Computed values

Task: estimate the r²SCAN result for the point defect V_Ag⁰ in Ag₆Al intermetallic in #148 (28-atom cell).
Answer: density of states within about 0.4 eV of the Fermi level 0.277 states/eV per atom

Task: estimate the HSE result for a (10-10)-oriented surface of TiPdIn intermetallic in #194 (4.0 Å film).
Answer: density of states within about 0.2 eV of the Fermi level 0.872 states/eV per atom

Q: What does MS0 give for the (110) surface of TiTaCo2 in P4/mmm (8.0 Å film) (remark: doubtful: it includes the strain energy of another functional's geometry)?
A: The surface energy is 2.46 J/m2.

Task: estimate the GGA-PBEsol result for the point defect Ru_Rh in potassium sodium rhodium fluoride K₂NaRhF₆ in #225 (1 in 4).
Answer: net spin moment of the cell 1 μB and largest spin moment on one atom 0.678 μB

Q: What does GGA-PBEsol give for GaAl4N5 in I4/m?
A: The bulk modulus is 257 GPa.

Task: estimate the SG4 result for a (1 1 0)-oriented surface of PtHg intermetallic in #123 (12.6 Å film).
Answer: calculated band gap 0.00 eV

Task: estimate the GGA-PBEsol result for the samarium cobalt antimonide SmCoSb₂ in #129.
Answer: lattice constant a 4.279 Å and lattice constant c 9.768 Å

Q: What does GGA-PBEsol give for GdScO3 in Pnma?
A: The lattice constant a is 5.716 Å, the lattice constant b is 7.900 Å, the lattice constant c is 5.446 Å, the density is 6.758 g/cm³, the mean distance to the nearest neighbour is 2.115 Å and the mean distance from Gd to its 8 nearest neighbours is 2.495 Å.
In experiments on it, a = 5.745, b = 7.929, c = 5.481 Å (diffraction, on the paper's own axes) and the density is 6.638 g/cm³ (perovskite, from unit-cell volume).

Q: What does r²SCAN+D3(BJ) give for SnGeSSe₃ in #11?
A: The formation energy is -0.33 eV/atom.

Q: What does mBEEF give for the point defect Pb_Nb in indium niobate in #13 (1 in 4) (remark: doubtful: it includes the strain energy of another functional's geometry)?
A: The substitution energy is 9.25 eV.

Q: What does LDA give for a (0 0 1)-oriented surface of CaGa₂Al intermetallic in #62 (16.7 Å film)?
A: The work function is 3.96 eV.

Task: estimate the r²SCAN result for the point defect V_Bi⁰ in La₂AgBi intermetallic in #123 (32-atom cell).
Answer: density of states within about 0.4 eV of the Fermi level 0.939 states/eV per atom

Q: What does GGA-PBEsol give for the point defect Oᵢ⁰ in Ti₅NbAl₆ intermetallic in #71 (36-atom cell, from the pure elements)?
A: The formation energy is -3.67 eV.

Task: estimate the GGA-PBEsol result for the point defect Rh_Zn in ilmenite zinc metastannate (1 in 8) (remark: doubtful: a missing or small moment may come from starting with too little spin, or none).
Answer: substitution energy 3.07 eV

Q: What does r²SCAN give for Mg substituting for Sc in Sc2RuNi in Fm-3m (1 in 16)?
A: The lattice constant a is 6.322 Å, the mean distance from the doped site to its 8 nearest neighbours is 2.751 Å and the change in volume per atom is -0.694 %.

Q: What does GGA-PBEsol give for the point defect Se_Te (site 3 of 4) in cadmium zinc telluride Cd₅ZnTe₆ in #146 (1 in 12) (remark: doubtful)?
A: The calculated widest gap near the Fermi level is 0.724 eV.